DFT results

Crystal & Symmetry & Case & Method & Remark & Result & observed \\
\hline
IrPt & I4_1/amd & - & PET-OMAD-S (machine-learned potential) & - & volume 15 Å³ per atom & - \\
aluminum monotelluride (AlTe) & C2/m & - & r2SCAN+D3(BJ) & - & volume 31 Å³ per atom & - \\
Cd2FeHgTe4 & Pmm2 & - & AM05 & - & net moment 0.0 μB per atom & - \\
Cs3RbRhO4 & Cm & +5.4% shear strain between [010] and [100] & PBEsol+SOC & - & net moment 0.3 μB per atom & - \\
BaPdRhGe2 & F222 & pressure: 1.5 GPa & SCAN & - & density of states within about 0.4 eV of the Fermi level 0.529 states/eV per atom & - \\
ZrGe5P8 & I-4 & - & r²SCAN & - & volume 20 Å³ per atom & - \\
ordered CdS0.5Se0.5 & Fddd & - & r²SCAN & - & volume 22 Å³ per atom & - \\
Hf2TiS4Se2 & P-3m1 & - & DFT-LDA & - & calculated band gap 0.0 eV & - \\
K2PdHg2Cl8 & C2/m & - & GGA-PBEsol & - & hole mass (harmonic mean over directions) 2.583 m_e & - \\
K5AuAs2 & R-3m & - & HSE & - & calculated smallest direct gap 1.563 eV; shear modulus (Hill average) 8.33 GPa; Young's modulus (Hill average) 21.94 GPa; elastic constant C11 35.82 GPa; elastic constant C12 16.93 GPa; elastic constant C13 6.05 GPa & - \\
Al4W5 & P-3m1 & - & MS-B86bl & - & density of states within about 0.2 eV of the Fermi level 0.786 states/eV per atom & - \\
SnPb7Se4Te4 & Pm & biaxially strained by -2.4% in the (010) plane & rev-vdW-DF2 & - & volume 31 Å³ per atom & - \\
MgCuAgZn6 & Cm & biaxially strained by +1.5% in the (010) plane & mBEEF & - & density of states within about 0.2 eV of the Fermi level 0.261 states/eV per atom & - \\
Ni2AgAl4 & R-3m & - & r²SCAN & - & calculated band gap 0.0 eV & - \\
WNb2Pt & Amm2 & - & r²SCAN & - & volume 17 Å³ per atom & - \\
NbAuMg & P6_3/mmc & - & HISS & - & density of states within about 0.2 eV of the Fermi level 0.434 states/eV per atom & - \\
ordered Y2In0.5Ga0.5N & P-6m2 & - & PET-OMat-S (machine-learned potential) & - & volume 21 Å³ per atom & - \\
AlB5N3P3 & Cm & - & r²SCAN & - & density of states within about 0.4 eV of the Fermi level 0.121 states/eV per atom & - \\
Ca3Ga3Si2SbO14 & P321 & - & GGA-PBEsol & - & mean electron mass 0.45 electron masses & - \\
MnPdNi4 & F-43m & ↑↑↓↓ spin order & HISS & - & net moment 0.0 μB per atom & - \\
C6H2F4O2 & P2_1/c & pressure: 1 GPa & DD-RSH-CAM & - & calculated smallest direct gap 6.613 eV & - \\
C2H2N2Se & Pnma & - & r2SCAN+rVV10 & - & calculated smallest direct gap 1.943 eV & - \\
Fe4SnC2Se & P-6m2 & - & SevenNet-0 (machine-learned potential) & without LO-TO splitting & top optical phonon 477 cm⁻¹ & - \\
V2FeGaN & P4/mmm & - & GGA-PBEsol & doubtful: the cell is unstable against strain in DFT & shear modulus (Hill average) 98.38 GPa; Young's modulus (Hill average) 257.4 GPa; elastic constant C11 425.3 GPa; elastic constant C12 130.8 GPa; elastic constant C13 127.8 GPa; elastic constant C33 388.5 GPa & - \\
BaLiBi & P6_3/mmc & - & GGA-PBEsol & - & volume 32 Å³ per atom & - \\
MgBeZn2Se4 & I-42m & - & GGA-PBEsol & - & elastic constant C13 51.46 GPa; elastic constant C33 80.03 GPa; elastic constant C44 38.25 GPa; Poisson's ratio (Hill average) 0.309; longitudinal speed of sound in a polycrystal 4.678 km/s; transverse speed of sound in a polycrystal 2.462 km/s & - \\
Mn2Cu9Sb & P4/mmm & - & SevenNet-0 (machine-learned potential) & - & shear modulus (Hill average) 26.57 GPa; Young's modulus (Hill average) 73.16 GPa; elastic constant C11 122.4 GPa; elastic constant C12 82.52 GPa; elastic constant C13 90.12 GPa; elastic constant C33 122.2 GPa & - \\
Mo3AlC2 MAX phase & - & - & TPSS & doubtful: it includes the strain energy of another functional's geometry & energy of formation -0.1 eV per atom & - \\
B4NPAs2 & P-4m2 & - & GGA-PBEsol & - & lowest optical phonon at the zone centre (negative if imaginary) 54.83 cm⁻¹; onset of strong absorption (10 per μm) 3.523 eV; reflectance at 589 nm 28.56 %; refractive index at 589 nm 3.289; extinction coefficient at 589 nm 0.141; refractive index at 193 nm 3.479 & - \\
V3Al & Cmcm & - & HSEsol & - & volume 13 Å³ per atom & - \\
antiperovskite tetracobalt nitride & - & - & SCAN & - & density of states within about 0.2 eV of the Fermi level 0.986 states/eV per atom; spin polarisation near the Fermi level -79.14 %; largest spin moment on one atom 2.051 μB & Co4N (Pm-3m): ordered moment 1.48 μB (film, for Co, 300 K, XMCD) \\
K3TeO3F3 & R3 & biaxially strained by +3% in the (0001) plane & HSE06+BSE & - & binding energy of the lowest direct exciton 2.634 eV; energy of the lowest bright exciton 2.989 eV & - \\